Simulation summary

Crystal & Symmetry & System & Theory & Remark & Theoretical band gap [eV] & lab value \\
\hline
NbHfS4 & P2/m & at 1 GPa & PBE+D3(BJ) & - & 0.00 & - \\
KNbO3 & Pm-3m & +2.25% biaxial strain in the (001) plane, other dimensions held & HSE06@PBE & doubtful: a single step from semilocal orbitals may not be sound here & 3.29 & - \\
ordered Mg$_{0.5}$Zn$_{0.5}$O & R$\bar{3}$m & - & PBE & - & 2.66 & Mg0.5Zn0.5O (alloy): band gap = 4.5 eV (film) \\
cubic BN & - & - & PBEsol & - & 4.28 & band gap = 6.4 eV (zincblende, 300 K, indirect) \\
rhombohedral Cr$_{2}$Se$_{3}$ & - & biaxial ε$_{∥}$ = +2.4%, (0001) plane & WC & - & 0.00 & - \\
AlW$_{2}$N$_{3}$ & P$\bar{6}$m2 & - & PBEsol & - & 0.00 & - \\
TiHfSrBaO$_{6}$ & Pmmm & uniaxial ε_[001] = -3%, ε$_{⊥}$ = 0 & r2SCAN & - & 2.82 & - \\
Ag$_{6}$STeCl$_{2}$ & C2 & - & HSE06@PBE & - & 1.41 & - \\
YSc$_{2}$N$_{3}$ & P$\bar{3}$m1 & - & r2SCAN & - & 0.37 & - \\
YInScN$_{3}$ & P$\bar{3}$m1 & ε$_{biax}$ = +1.5% in the (0001) plane, all other strains zero & PW91 & - & 0.62 & - \\
AgLiF$_{2}$ & R$\bar{3}$m & - & PBE & - & 1.65 & - \\
ZrGeSi$_{4}$N$_{8}$ & Pm & uniaxially strained by +2% along [001] & HSE06@PBE & - & 3.79 & - \\
ordered Si$_{0.875}$Ge$_{0.125}$ & P$\bar{4}$3m & biaxial ε$_{∥}$ = +1.2%, (001) plane & HSE06@PBE & - & 0.86 & - \\
TiAl$_{2}$SrO$_{6}$ & R32 & under an applied pressure of 7.5 GPa & GW (G0W0@PBE) & - & 3.45 & - \\
ordered Zr$_{0.5}$Ti$_{0.5}$O$_{2}$ & Pmn2$_{1}$ & uniaxially strained by +3% along [100] & PBEsol & - & 3.07 & unstrained Zr0.5Ti0.5O2 (alloy, Pbcn): band gap = 3.65 eV (diffuse reflectance at room temperature) \\
Li3Te4TaO12 & P1 & -2.25% biaxial strain in the (001) plane & HSE06@PBE & - & 4.22 & - \\
HgCdSeTe & Pmm2 & biaxial ε$_{∥}$ = -3%, (001) plane & revPBE+D3(BJ) & - & 0.00 & - \\
Sn$_{2}$Ge$_{2}$SeTe$_{3}$ & Cm & uniaxially strained by -0.75% along [001] & r2SCAN & - & 0.35 & - \\
SnBaS$_{2}$ & P2$_{1}$/c & uniaxially strained by +2% along [010] & HSE06@PBE & - & 2.19 & unstrained SnBaS2 (monoclinic, P21/c): band gap = 2.4 eV \\
Ga7Te10 & R32 & +1.2% uniaxial strain along [1-100] & HSE06@PBE & - & 1.58 & - \\
Hf$_{2}$GeSiO$_{8}$ & I$\bar{4}$ & under an applied pressure of 6 GPa & PBE0@PBE & - & 7.45 & - \\
normal spinel SnZn$_{2}$O$_{4}$ & Fd$\bar{3}$m & - & HSE06 & - & 2.12 & - \\
tetragonal GaAgS$_{2}$ & - & - & PW91 & - & 1.22 & band gap = 2.73 eV \\
HfPtS2Se2 & P2/m & - & B3LYP & - & 1.47 & - \\